DFT results

[HSE06] zinc selenide (ZnSe), using the ZnS cell parameters: calculated smallest direct gap = 3.240 eV; vs experiment: unstrained ZnSe (wurtzite, P63mc): band gap = 2.8 eV (0 K, direct)
[PBE+D3(BJ)] PbSnAs2, sheet: calculated smallest direct gap = 0.804 eV
[PBE] In2AlPAs2 (space group Cm, No. 8): calculated smallest direct gap = 0.459 eV
[GW (G₀W₀@PBE)] bismuth tantalate (BiTaO4) (space group Cmmm, No. 65), initialized in the P2/m phase: calculated smallest direct gap = 2.763 eV; vs experiment: BiTaO4 (P-1): band gap = 2.77 eV (powder, UV-visible diffuse reflectance)
[PBE0@PBE] gallium selenide (GaSe), 2D form, +2.25% in-plane biaxial strain: calculated smallest direct gap = 3.031 eV
[PBEsol] Y6InAlN8 (space group C2/m), +0.75% uniaxial strain along [100]: calculated smallest direct gap = 0.811 eV
[HSE06] ordered Mg0.75Zn0.25O (space group Cmmm, No. 65): calculated smallest direct gap = 5.003 eV
[r²SCAN+rVV10] lead bromide (PbBr2) (space group Cmce, No. 64), biaxially strained by -0.5% in the (001) plane: calculated smallest direct gap = 2.935 eV; vs experiment: unstrained PbBr2 (Pnma): band gap = 4.1 eV (8 K, two-photon excitation spectroscopy)
[TPSS] AlYO3 (space group P3m1, No. 156), biaxially strained by -1% in the (0001) plane: calculated smallest direct gap = 3.477 eV
[HSE06@PBE] bixbyite indium oxide: calculated smallest direct gap = 2.503 eV; vs experiment: band gap = 2.8 eV (cubic, direct)
[WC] greenockite (cadmium sulfide), biaxially strained by +2.4% in the (11-20) plane: calculated smallest direct gap = 0.860 eV; vs experiment: unstrained CdS (wurtzite, P63mc): band gap = 2.42 eV (at Γ)
[HSE06] Cu2InAlO4 (space group P-3m1): calculated smallest direct gap = 3.348 eV
[LDA] BaCaF2Br2 (space group R3m, No. 160), using the BaCaF2I2 cell parameters: calculated smallest direct gap = 3.847 eV
[PBE0] Na4TeO5 (space group P-1): calculated smallest direct gap = 4.654 eV
[PBE] wurtzite ZnO (space group P63mc), -1% uniaxial strain along [0001]: calculated smallest direct gap = 0.739 eV; vs experiment: unstrained ZnO (P63mc): band gap = 3.4 eV
[HSE06@PBE] ZrSi2N4 (space group R3m, No. 160), +3.6% biaxial strain in (0001), no Poisson relaxation: calculated smallest direct gap = 3.156 eV
[HSE06] GeTiO3 (space group Amm2, No. 38): calculated smallest direct gap = 3.513 eV
[LDA] Cd2ZnCl6 (space group C2/m, No. 12), +1.6% biaxial strain in (010), no Poisson relaxation: calculated smallest direct gap = 3.713 eV
[HSE06] CdBeSSe (space group P3m1, No. 156): calculated smallest direct gap = 1.958 eV
[r2SCAN] löllingite-type ruthenium diarsenide: calculated smallest direct gap = 0.945 eV
[HSE06@PBE] CdMg3S3Te (space group P3m1): calculated smallest direct gap = 1.745 eV
[HSE06] Sc2Ti2S7 (space group C2/m, No. 12): calculated smallest direct gap = 1.437 eV
[B3LYP] La2YLuO6 (space group P3m1, No. 156), biaxially strained by -2.25% in the (0001) plane: calculated smallest direct gap = 6.315 eV
[HSE06@PBE] ordered In0.5Al0.5N (space group P3m1, No. 156), uniaxial strain ∥ [0001]: -1%: calculated smallest direct gap = 2.136 eV; vs experiment: In0.5Al0.5N (alloy, wurtzite, P63mc): optical gap = 2.56 eV (film, sputtered on sapphire, degenerate n-type 10^20-10^21 cm-3, Burstein-Moss shifted)